Calculated properties

Experimentally, WSnO4 (P213) has an optical gap of 2.91 eV (β, powder, microcubes). Within optB86b-vdW, WSnO4 [P213] is found to have a theoretical bandgap of 3.59 eV.

Within MS-PBEl, brownmillerite Sr2In2O5 [Ima2] (+0.8% biaxial strain in the (100) plane) is found to have a theoretical minimum vertical band gap of 1.258 eV.

Ge3SeTe2 [Pmmn] (+2.4% uniaxial strain along [100]) was studied in r2SCAN meta-GGA, where its average volume per atom equals 26.4 Å3/atom.

Cu4Sb4Se3STe4 [Pm] (-1% biaxial strain in the (001) plane) was studied in HSE06+D3(BJ), where its theoretical bandgap equals 0.87 eV.

Within DFT-LDA, FePt3Mg2 [P4/mmm] is found to have a density of electronic states g(E) within roughly 0.2 eV on either side of the Fermi level of 0.898 states/eV per atom, a spin polarisation near the Fermi level of -64.53 % and a maximum atom-resolved spin moment of 3.033 Bohr magnetons.

Ta2MoO8 [Cmm2] was studied in SevenNet-l3i5 (machine-learned potential), where its average volume per atom equals 14.3 Å3/atom.

Experimentally, unstrained Cr2Se3 (R-3) has a volume of 19.49 Å³/atom (diffraction). Within SevenNet-l3i5 (machine-learned potential), rhombohedral Cr2Se3 (-3% biaxial strain in the (0001) plane) is found to have an average volume per atom of 19.9 Å3/atom.

Y4AuAsSe2 [P2/m] was studied in BEEF-vdW, where its density of electronic states g(E) within roughly 0.4 eV on either side of the Fermi level equals 0.562 states/eV per atom.

Within r2SCAN meta-GGA, La2AlLuO6 [Pm] (remark: doubtful) is found to have a harmonic average of the effective mass of holes over crystal directions of 2.132 m₀.

Within HSE06 hybrid DFT, CaCrF6 [R-3m] (on the lattice of SrCrF6) is found to have a total magnetic moment per atom of 0.25 μB per atom.

Experimentally, unstrained Si (Fd-3m) has a volume of 20.02 Å³/atom (diffraction). Si [C2/m] (+2.4% biaxial strain in the (010) plane) was studied in DFT-LDA, where its average volume per atom equals 21.1 Å3/atom.

NbP2 [C2/m] was studied in DFT (PBEsol), where its average volume per atom equals 15.6 Å3/atom.

Within HSE06 hybrid DFT, ZrHf4Co [P4/mmm] is found to have a density of electronic states g(E) within roughly 0.2 eV on either side of the Fermi level of 0.771 states/eV per atom.

Within rVV10, VPtSe2Te2 [Cm] (spins up-up-down) is found to have a mean NN distance of 2.555 Å.

Within PET-OMat-S+D3(BJ) (machine-learned potential), C12H10Cl2HgN2O4 [P-1] (-4.5% biaxial strain in the (001) plane, other dimensions held) is found to have an energy relative to the unstrained structure of 5.012 meV/atom and a mean in-plane stress (negative in compression) of -1.839 GPa.

Within DFT (PBEsol), Mg3VNi4 [R-3m] (-1.6% uniaxial strain along [11-20]) is found to have an average volume per atom of 13.0 Å3/atom.

Sc5Rh4Cu [P4/mmm] (+1.5% shear strain between [100] and [001]) was studied in r2SCAN meta-GGA, where its mean NN distance equals 2.774 Å, its distance from scandium to the closest atom in its first coordination shell equals 2.770 Å and its d_max from Sc to its first coordination shell equals 2.823 Å.

ordered In0.8Al0.2N [Cm] was studied in PET-OMat-S+D3(BJ) (machine-learned potential) (remark: without LO-TO splitting), where its maximum zone-center phonon frequency (no LO-TO splitting) equals 661 1/cm.

ScSiTe3 [R-3] was studied in SevenNet-0+D3(BJ) (machine-learned potential), where its frequency of the lowest Γ-point optical mode (negative values denote imaginary frequencies) equals 48.32 1/cm.

ordered Sn0.5Ge2.5Pb [Pmm2] (-2.25% uniaxial strain along [001]) was studied in HSE06 hybrid DFT, where its theoretical bandgap equals 0.00 eV.

Within rMS-RPBEl, TaNbAu8Ag2 [P4/mmm] (+0.75% uniaxial strain along [001]) is found to have a density of electronic states g(E) within roughly 0.4 eV on either side of the Fermi level of 0.457 states/eV per atom.

Within DFT (PBEsol), Al7NP3As3 [R3m] is found to have an average volume per atom of 20.0 Å3/atom.

Measurements on CH4N2O (P-421m) find a volume of 9.11 Å³/atom (293 K, diffraction). urea (CH4N2O) was studied in r2SCAN+D3(BJ), where its average volume per atom equals 8.7 Å3/atom.

PtNi3S6 [R3] was studied in HSE06 hybrid DFT, where its theoretical bandgap equals 0.00 eV.